First-principles data

formula, space group, case, functional, remark, top zone-centre optical mode [cm-1], lab value
orthorhombic zirconium hafnium nickel silicide (ZrHfNiSi3), #38, -, PBEsol, without LO-TO splitting, 377, -
rhombohedral Al3As6Ga4P, #160, +3% axial strain along [0001] at fixed cross-section, r²SCAN, without LO-TO splitting, 396, -
cubic intermetallic ScPdAuSn, #216, -, HSE06, without LO-TO splitting, 196, -
tetragonal intermetallic PdNi2Ga, #123, under biaxial strain of -1.6% in the (110) plane, PBEsol, without LO-TO splitting, 279, -
LaScCu2O2Te2, P4mm, -, r²SCAN, without LO-TO splitting, 451, -
BaSrCuSb2, Cmc21, -, MACE-MPA-0 (machine-learned potential), without LO-TO splitting, 138, -
monoclinic ordered AgAl0.5Ga0.5SeTe, #5, -, HSE06, without LO-TO splitting, 342, -
AgSO4, P-1, +1.5% biaxial strain in the (010) plane, PBEsol, without LO-TO splitting, 1076, "unstrained AgSO4 (beta, monoclinic CuSO4-related, P21/c): highest zone-centre phonon = 1184 cm⁻¹ (powder, Raman spectroscopy)"
orthorhombic intermetallic MoRu, #51, -, PBEsol, without LO-TO splitting, 216, -
L10 CoPt, P4/mmm, -1.2% uniaxial strain along [110], MACE-MPA-0 (machine-learned potential), without LO-TO splitting, 192, -
trigonal ordered Mg0.375Zn0.625S0.625Te0.375, #156, -, r²SCAN, without LO-TO splitting, 385, -
ZrGeO4, Cmmm, -, MACE-MPA-0 (machine-learned potential), without LO-TO splitting, 742, "ZrGeO4 (I41/a): highest zone-centre phonon = 802 cm⁻¹ (powder, Raman spectroscopy)"
zinc-blende CdSe, #216, "ε_[110] = -3%, uniaxial", PBEsol, without LO-TO splitting, 173, "unstrained CdSe (zincblende, F-43m): zone-centre TO phonon = 169 cm⁻¹ (300 K)"
WPt2Cu, P4/mmm, -1.5% biaxial strain in the (100) plane, PBEsol, without LO-TO splitting, 234, -
BaGa3In, I4mm, -, LDA, without LO-TO splitting, 187, -
trigonal As2F2O6Ti, #147, -, r2SCAN+D3(BJ), without LO-TO splitting, 965, -